Computed values

formula & space group & expt. & functional & remark & result \\
\hline
NaLu3O4I2 & Cmcm & - & DFT (PBE) & - & formation energy from the elements -2.59 eV per atom \\
ThMn12-type LaFe12 & - & - & DFT (r2SCAN) & - & formation energy from the elements 0.08 eV per atom \\
Cu2CoCl4 & I-42m & - & r²SCAN+U & - & theoretical E_g 1.60 eV \\
ordered Ba0.75Sr0.25Al2O4 & P312 & - & DFT (r2SCAN) & - & V/N 14.7 Å³ per atom \\
K2SiN2 & Ibam & - & hybrid DFT (HSE06) & - & theoretical E_g 3.22 eV \\
BaSrBeP2 & C2/m & - & hybrid DFT (HSE06) & - & theoretical E_g 1.38 eV \\
SbICl2 & Pnma & - & r²SCAN+rVV10 & - & calculated density 4.04 g/cm^3; decomposition energy (negative if stable) 28 meV/atom; cohesive energy 2.55 eV per atom \\
CsS & Immm & - & DFT (PBE) & - & formation energy from the elements -0.97 eV per atom \\
cubic perovskite AgNiF3 & - & - & hybrid DFT (HSE06) & - & magnetic moment per atom 0.00 Bohr magnetons per atom \\
Li2S & P-62m & Li2S (Fm-3m): volume 15.62 Å³/atom (diffraction) & hybrid DFT (HSE06) & - & V/N 14.1 Å³ per atom \\
Rb2AgTaS4 & Fddd & - & r²SCANh & - & theoretical minimum direct energy gap 3.50 eV; bandgap calculated with spin–orbit coupling (SOC) 3.48 eV; calculated density 4.03 g/cm^3 \\
La3Pt4In4 & Pbam & - & DFT (r2SCAN) & - & V/N 24.6 Å³ per atom \\
YMgCo2Ni2 & Imm2 & - & DFT (r2SCAN) & - & magnetic moment per atom 0.57 Bohr magnetons per atom \\
Li6ReO6 & P-1 & - & DFT (r2SCAN) & the magnetic order is undecided & maximum atomic magnetic moment μ_max 0.42 μB; magnetization 0.10 T; energy by which FM order is favored over the best competing order 0.0 meV per magnetic atom \\
black dioptase (CuSiO3) & - & - & DFT (r2SCAN) & - & calculated density 2.98 g/cm^3; cohesive energy 5.49 eV per atom \\
BaUSb3 & I4/mmm & - & DFT (PBE) & - & theoretical E_g 0.00 eV \\
LuCuSe2 & P3m1 & - & DFT (r2SCAN) & - & bulk modulus B 71 GPa \\
Ti6CoRh & Pm-3 & - & DFT (PBE) & - & magnetic moment per atom 0.00 Bohr magnetons per atom \\
GdCr3Ge2 & P6/mmm & - & DFT (r2SCAN) & - & V/N 17.8 Å³ per atom \\
Ni4FeO5 & C2/m & - & r²SCAN+U & - & V/N 9.3 Å³ per atom \\
Ti5VGa2 & Pm & - & DFT (PBEsol) & - & magnetic moment per atom 0.00 Bohr magnetons per atom \\
ThRu2Sn & Fm-3m & - & DFT (r2SCAN) & - & calculated density 11.85 g/cm^3; decomposition energy (negative if stable) 106 meV/atom; cohesive energy 5.85 eV per atom; D(E_F) 0.17 per eV per atom \\
Fe9Ir7 & Pm-3m & - & DFT (PBE) & - & V/N 13.2 Å³ per atom \\
Rb3Mn2Cl7 & I4/mmm & - & r²SCAN+U+rVV10 & - & magnetic moment per atom 0.00 Bohr magnetons per atom \\